First-principles data

Al$_2$CdZnCu$_4$Te$_8$ (#38) was studied in DFT-r2SCAN, where its density of electronic states g(E) within roughly 0.4 eV on either side of the Fermi level equals 0.467 states/eV per atom and its mixing enthalpy with respect to I$\bar{4}$2m Cu$_2$ZnAlTe$_4$ and I$\bar{4}$2m Cu$_2$CdAlTe$_4$ equals 2.535 meV per atom.

A neutral Cl vacancy (site 3 of 3) in C$_3$Se$_2$Cl$_4$ (#11) (36-atom cell) was studied in DFT (LDA), where its total magnetic moment per cell equals 1 μ_B and its largest on-site spin moment equals 0.827 μ_B.

A Rh substitutional on Sn in cubic tin dioxide (#205) (1 in 16) was studied in DFT-r2SCAN, where its total magnetic moment per cell equals 1 μ_B and its largest on-site spin moment equals 0.527 μ_B.

Within HISS, the (010) surface of Cu2HgSiSSe3 (Cm) (8.0 Å film) is found to have an electron affinity (EA) of 4.30 eV.

LaYCu4O8 (I-4) was studied in MACE-MPA-0 (machine-learned potential), where its aggregate shear-wave velocity V$_S$ equals 2.833 km s⁻¹ and its θ$_D$ from the mean sound velocity equals 416.8 K.

Within DFT-HSE06, Ag substituting for Mo in Ta3W2Mo (Cmmm) (16.7% Ag) is found to have a density of electronic states g(E) within roughly 0.4 eV on either side of the Fermi level of 0.562 states/eV per atom.

Within SevenNet-l3i5 (machine-learned potential), Ir$_3$Si(101) surface (#140) (6.6 Å film) is found to have a specific surface energy of 1.98 J/m2.

AlGaNAs(110) surface (#31) (12.6 Å film) was studied in DFT (LDA) (remark: doubtful: it includes the strain energy of another functional's geometry), where its specific surface energy equals 1.15 J/m2.

Within r2SCAN+SOC, a neutral Ag vacancy in InAg$_2$Au (#139) (36-atom cell) is found to have a density of electronic states g(E) within roughly 0.4 eV on either side of the Fermi level of 0.291 states/eV per atom.

A Bi substitutional on Pb (site 2 of 7) in Pb$_7$S$_3$Se$_3$Te (#1) (1 in 14) was studied in DFT-r2SCAN, where its energy of substitution equals 1.27 eV.

A Mn substitutional on vanadium in V$_2$CaO$_5$ (#59) (1 in 8) was studied in r2SCAN+rVV10, where its total magnetic moment per cell equals 2 μ_B and its largest on-site spin moment equals 2.418 μ_B.

Hf$_2$SSe$_3$ (#10) was studied in rev-vdW-DF2, where its calculated largest eigenvalue gap in the neighborhood of the Fermi level equals 0.567 eV and its calculated ε(lowest unoccupied) − ε(highest occupied) equals 0.567 eV. Experimentally, Hf2SSe3 (alloy, P-3m1) has a band gap of 1.35 eV (300 K, optical absorption edge).

Within SOGGA, Nb4HgAlC2 (Amm2) is found to have a density of electronic states g(E) within roughly 0.4 eV on either side of the Fermi level of 0.413 states/eV per atom.

Within DFT-PBEsol, PdAu (R-3m) is found to have a density of electronic states g(E) within roughly 0.4 eV on either side of the Fermi level of 0.787 states/eV per atom.

Within r2SCAN+D3(BJ), SrHOI(010) surface (#62) (4.2 Å film) is found to have a calculated energy band gap of 4.74 eV.

SnPd$_3$ (#139) was studied in SevenNet-l3i5 (machine-learned potential), where its V/N equals 16.5 Å³/atom. Experiment gives SnPd3 (Pm-3m) a volume of 15.61 Å³/atom (diffraction).